{"compound": "ordered Hf₀.₅Zr₀.₅S₂", "space_group": "P2/m", "system": "two-dimensional (2D) nanosheet, 2 layers", "method": "r2SCAN+rVV10", "CBM depth below vacuum [eV]": 5.33}
{"compound": "ordered In₀.₅Ga₀.₂₅Al₀.₂₅As", "space_group": "Cm", "system": "(010) surface, 6.2 Å film", "method": "DFT (PBEsol)", "CBM depth below vacuum [eV]": 4.75}
{"compound": "Na2BrF", "space_group": "P4/mmm", "system": "(110) surface, 11.2 Å film", "method": "rSCAN", "CBM depth below vacuum [eV]": 1.76}
{"compound": "ordered W₀.₅Mo₀.₅Te₂", "space_group": "Cm", "system": "two-dimensional (2D) nanosheet, 2 layers", "method": "PBE+D3(BJ)", "remark": "doubtful", "CBM depth below vacuum [eV]": 3.73}
{"compound": "ordered Cd₀.₅Zn₀.₅Se", "space_group": "Cm", "system": "(010) surface, 4.1 Å film", "method": "DFT (PBE)", "CBM depth below vacuum [eV]": 3.49}
{"compound": "Sn₃TiS₇Se", "space_group": "Cm", "system": "two-dimensional (2D) nanosheet, 2 layers", "method": "DFT (PBEsol)", "remark": "doubtful", "CBM depth below vacuum [eV]": 6.09}
{"compound": "HgGeBrCl₅", "system": "two-dimensional (2D) nanosheet", "method": "PBE+D3", "remark": "doubtful", "CBM depth below vacuum [eV]": 4.89}
{"compound": "PtZrS₂Se₂", "system": "iodine substitutional on sulfur (next to 1 Pt and 2 Zr) in a sheet, 8.33% I", "method": "DFT (PBEsol)", "remark": "doubtful", "CBM depth below vacuum [eV]": 5.36}
{"compound": "alpha-sodium cobalt oxide", "system": "(112̄0) surface, 8.7 Å film", "method": "DFT (r2SCAN)", "CBM depth below vacuum [eV]": 3.13}
{"compound": "InCu₂LaO₄", "space_group": "C2/m", "system": "(010) surface, 7.3 Å film", "method": "DFT (r2SCAN)", "CBM depth below vacuum [eV]": 2.49}
{"compound": "GeBiSbTe4", "space_group": "R3m", "system": "sheet, 1 layer", "method": "DFT-LDA", "remark": "doubtful", "CBM depth below vacuum [eV]": 4.69}
{"compound": "LiSbTe₂", "space_group": "P3̄m1", "system": "(101̄0) surface, 14.8 Å film", "method": "DFT (PBE)", "CBM depth below vacuum [eV]": 4.09}
{"compound": "YSc4N5", "space_group": "C2/m", "system": "(100) surface, 14.1 Å film", "method": "hybrid DFT (HSE06)", "CBM depth below vacuum [eV]": 3.09}
{"compound": "Sn2GeSi", "space_group": "R3m", "system": "(11-20) surface, 4.2 Å film, hydrogen-capped", "method": "AM05", "CBM depth below vacuum [eV]": 3.03}
{"compound": "AlGa₃N₃P", "space_group": "Cm", "system": "(010) surface, 6.7 Å film", "method": "DFT (r2SCAN)", "CBM depth below vacuum [eV]": 3.52}
{"compound": "PbSb2Te4", "system": "sheet", "method": "DFT (PBEsol)", "CBM depth below vacuum [eV]": 4.33}
{"compound": "ordered Sn₀.₂₅Ge₀.₇₅", "space_group": "P3̄m1", "system": "(101̄0) surface, 14.4 Å film, hydrogen-capped", "method": "DFT (r2SCAN)", "CBM depth below vacuum [eV]": 3.94}
{"compound": "wurtzite InN", "space_group": "P63mc", "system": "(11-20) surface, 5.4 Å film", "experiment": "InN (P63mc): electron affinity = 5.8 eV (approximate)", "method": "DFT (PBE)", "CBM depth below vacuum [eV]": 4.81}
{"compound": "quartz (silicon(IV) oxide)", "space_group": "P3₂21", "system": "(0001) surface, 7.4 Å film", "experiment": "SiO2 (amorphous): electron affinity = 0.9 eV (300 K, approximate)", "method": "DFT (r2SCAN)", "CBM depth below vacuum [eV]": 4.82}
{"compound": "Zr₂HfS₆", "system": "two-dimensional (2D) nanosheet", "method": "DFT (PBE)", "CBM depth below vacuum [eV]": 5.23}
{"compound": "2H-WS2", "space_group": "P63/mmc", "system": "sheet, 1 layer", "experiment": "WS2 (R3m): electron affinity = 3.62 eV (film, 1 layer, inverse photoemission with UPS)", "method": "rev-vdW-DF2", "CBM depth below vacuum [eV]": 4.04}
{"compound": "C (carbon)", "system": "substitutional oxygen in a sheet, 1 in 32", "method": "PBE+D3(BJ)", "CBM depth below vacuum [eV]": 3.52}
{"compound": "B₃PAsSb", "space_group": "P3m1", "system": "(112̄0) surface, 6.8 Å film", "method": "DFT (r2SCAN)", "CBM depth below vacuum [eV]": 4.73}
{"compound": "MgZnO2", "space_group": "R-3m", "system": "(10-10) surface, 5.3 Å film", "method": "DFT (PBE)", "CBM depth below vacuum [eV]": 3.77}